DFT results

| compound | space group | case | method | remark | result | observed |
|---|---|---|---|---|---|---|
| Sc3In3AlGaN8 | P2/m | - | r²SCAN+D3(BJ) | - | static permittivity 53.0 | - |
| CuPt-ordered Ga0.5Al0.5As | - | - | GW (G0W0 from HSE06) | - | calculated smallest direct gap 2.130 eV | - |
| AlB2 | P6/mmm | - | r2SCAN meta-GGA | - | energy of formation -0.05 eV/atom | formation enthalpy -16 kcal/mol (298 K) |
| ordered Cd0.4Zn0.6 | P-3m1 | - | PET-MAD-S 1.6 (machine-learned potential) | without LO-TO splitting | top optical phonon 192 cm-1 | - |
| Mg2Pd | I4/mcm | - | DFT (PBEsol) | - | resistivity times mean free path, ρλ (along c) 24.65 10⁻¹⁶ Ω m²; Poisson's ratio (Hill average) 0.304; longitudinal speed of sound in a polycrystal 4.768 km/s; transverse speed of sound in a polycrystal 2.529 km/s; elastic Debye temperature 317.1 K | - |
| Hf2ZrCo3Ni3Ga3 | Imm2 | - | DFT (PBEsol) | - | mean distance from Zr to its 8 nearest neighbours 2.601 Å | - |
| RbAgHfF6 | P312 | - | EV93 | - | calculated smallest direct gap 3.689 eV | - |
| ordered MgScMo0.5W0.5O4 | C2/m | -0.75% uniaxial strain along [010] | PET-OMat-S (machine-learned potential) | not the ground state; doubtful: it relaxed to a cell whose proportions differ from the given one's by over 8% | volume 12.5 Å³/atom | - |
| ordered HgS0.4Te0.6 | R3m | - | BEEF-vdW | doubtful: it includes the strain energy of another functional's geometry | energy of formation 0.01 eV/atom | - |
| lead metaantimonate | C2/m | on the lattice of PbV2O6 | HSE06 hybrid DFT | - | calculated band gap 2.16 eV | unstrained PbSb2O6 (P-31m): band gap 3.54 eV (powder, UV-vis diffuse reflectance) |
| zinc tin antimonide | I-42d | - | vdW-DF-C09 | - | volume 32.0 Å³/atom | - |
| RbLiCdS2 | P3m1 | - | MS1 | - | energy of formation -1.10 eV/atom | - |
| CaYTeSe | R3m | - | TPSS | doubtful: it includes the strain energy of another functional's geometry | energy of formation -1.78 eV/atom | - |
| CaRh2Zn2B | P4/mmm | - | HISS | without LO-TO splitting | top optical phonon 560 cm-1 | - |
| lutetium arsenate | I4_1/amd | - | HSE06+BSE | doubtful | binding energy of the lowest direct exciton 0.705 eV; refractive index at 589 nm with excitons 1.933 | - |
| NaIn2Cl3 | Immm | - | r2SCAN meta-GGA | without LO-TO splitting | top optical phonon 191 cm-1 | - |